Calculated properties

compound & symmetry & system & method & remark & result & observed \\
\hline
rhombohedral BaTiO$_3$ & - & -2% uniaxial strain parallel to [0001] & HSE06 & - & calculated band gap 3.8 eV & unstrained BaTiO3 (perovskite, P4mm): band gap = 3.3 eV (approximate) \\
cubic BaSnO$_3$ & #221 & uniaxial ε_[001] = +1%, ε$_⊥$ = 0 & r²SCAN & - & mean electron effective mass 0.19 electron masses & BaSnO3 (cubic perovskite, Pm-3m): electron mass = 0.19 m_e (film, 1.6e+19 carriers per cm³, n-type, at or below this carrier density) \\
ZrGe$_5$N$_8$ & #166 & - & PBEsol & - & calculated band gap 1.0 eV & - \\
cuprite (Cu$_2$O) & - & +2.4% (111) biaxial strain, out-of-plane dimension fixed & optB88-vdW & without LO-TO splitting & highest zone-center phonon frequency 570 cm⁻¹ & unstrained Cu2O (cuprite, Pn-3m): highest zone-centre phonon = 605 cm⁻¹ (single crystal, infrared reflectance with Kramers-Kronig transformation) \\
TaGa3 & I4/mmm & +2% biaxial strain in the (001) plane, other dimensions held & PBEsol & - & density of states within about 0.2 eV of the Fermi level 0.230 states/eV per atom; energy relative to the unstrained cell 13.49 meV/atom; mean in-plane stress, positive in tension 6.549 GPa & - \\
intermetallic SrHfZn$_2$ & #123 & +2% uniaxial strain parallel to [001] & PBE & - & calculated band gap 0.0 eV & - \\
ordered AlAs$_{0.5}$Sb$_{0.5}$ & #115 & - & PBE+D3 & without LO-TO splitting & highest zone-center phonon frequency 354 cm⁻¹ & - \\
HfV$_5$CN$_5$ & #156 & (0001)-plane biaxial strain: -3.6% & RPBE & - & volume 9 Å³ per atom & - \\
CaSnZr2O6 & P4/mmm & - & PBE & - & mean electron effective mass 0.72 electron masses & - \\
Li$_2$GeO$_3$ & #36 & (010)-plane biaxial strain: -0.5% & PBE & without LO-TO splitting & highest zone-center phonon frequency 768 cm⁻¹ & - \\
MgTi2Co2 & P4/mbm & - & PBE & - & lattice constant a 7.115 Å; lattice constant c 2.871 Å & - \\
Ge$_2$Y$_2$O$_5$ & #164 & - & rev-vdW-DF2 & - & mean electron effective mass 0.42 electron masses & - \\
rock-salt LaTe & Fm-3m & - & PBE & - & volume 34 Å³ per atom & volume = 33.32 Å³/atom (diffraction) \\
intermetallic PtPd$_4$ & #166 & -1% uniaxial strain parallel to [0001] & PET-OMat-S (machine-learned potential) & - & energy relative to the unstrained cell 0.928 meV/atom; uniaxial stress, positive in tension -1.899 GPa & - \\
Mg6ZnO7 & C2/m & +1% biaxial strain in the (100) plane & PBEsol & - & longest distance from Zn to its first shell of neighbours 2.150 Å; strain normal to the (100) plane -0.450 % & - \\
tungsten hafnium oxide (WHfO$_4$) & #65 & - & MACE-MPA-0 (machine-learned potential) & doubtful: it relaxed to a cell whose proportions differ from the given one's by over 8% & lowest optical phonon at the zone centre (negative if imaginary) -186.2 cm⁻¹ & - \\
Cr3Ge & Pm-3n & -2% uniaxial strain along [110] & PBEsol & - & volume 11 Å³ per atom & - \\
ordered WS$_{0.75}$Se$_{1.25}$ & #156 & - & GFN1-xTB (tight binding) & - & volume 18 Å³ per atom & - \\
PbZrO3 & P4mm & +0.75% biaxial strain in the (001) plane & LDA & - & energy relative to the unstrained cell 1.150 meV/atom; mean in-plane stress, positive in tension 1.793 GPa & - \\
CdTe & P6422 & - & MACE-MPA-0 (machine-learned potential) & without LO-TO splitting & highest zone-center phonon frequency 145 cm⁻¹ & CdTe (F-43m): highest zone-centre phonon = 141 cm⁻¹ (Raman scattering) \\
ordered Hf$_{0.5}$Zr$_{0.5}$SiO$_4$ & #21 & lattice parameters set to HfZrTi$_2$O$_8$ values & r²SCAN & doubtful & hole mass (harmonic mean over directions) 5.777 m_e & - \\
Hg$_2$SnSe$_2$Te & #139 & - & PBEsol & doubtful: it includes the strain energy of another functional's geometry & formation energy -0.2 eV per atom & - \\
tin aluminum germanide (SnAlGe$_2$) & #25 & - & PBE & doubtful: it includes the strain energy of another functional's geometry & formation energy 0.2 eV per atom & - \\
lutetium bismuth phosphide (Lu$_4$Bi$_3$P) & #221 & - & PBE+D4 & - & calculated band gap 0.0 eV & - \\